Computed values

## monoclinic Pb₂WO₅ (C2/m)
r2SCAN+U results
static dielectric constant: 18.1
expt.: Pb2WO5 (phase not stated): static permittivity = 16.4 (ceramic, microwave frequency)

## orthorhombic Sc₁₆WMo₇O₄₈ (Fmmm), (100) face
DFT-r2SCAN results
surface energy γ: 0.91 J/m^2

## C2N2 (Pbca)
r2SCAN+rVV10 results
total magnetic moment per atom: 0.00 μ_B/atom

## orthorhombic Mo₂NiB₂ (Immm)
DFT-PBEsol results
B_0: 320 GPa

## rhombohedral Ti₆Cr₇ (R3̄m)
DFT-PBEsol results
total magnetic moment per atom: 0.00 μ_B/atom

## monoclinic AgAuSe (C2/m)
DFT-r2SCAN results
average volume per atom: 23.0 Å3/atom

## monoclinic NbO₂ (P2₁/c)
the study of doping limits (r2SCAN, against HSE06's band edges) results
p-type Fermi-level pinning energy above the valence-band maximum: 0.41 eV
n-type doping limit below the conduction band minimum: -0.48 eV

## cubic Zr₄Rh₂N (Fd3̄m)
DFT-PBEsol results
modulus of elasticity in shear: 65 GPa
Young modulus: 174 GPa

## stannite Cu₂ZnGeSe₄
DFT-HSE06 results
theoretical energy gap: 0.85 eV
expt.: Cu2ZnGeSe4 (I-4): band gap = 1.38 eV (powder, diffuse reflectance)

## orthorhombic Zr₃N₄ (Pnma)
G₀W₀@r2SCAN (with r2SCAN's spin-orbit coupling added) results
theoretical E_g^dir (G0W0+SOC): 1.96 eV
theoretical G0W0+SOC direct–fundamental gap difference: 0.02 eV

## triclinic Li₂Mg₂Ag₅ (P1̄)
DFT-r2SCAN results
average volume per atom: 17.2 Å3/atom

## orthorhombic CaTi₂N₃ (Immm), (010) face
DFT-r2SCAN results
WF: 2.75 eV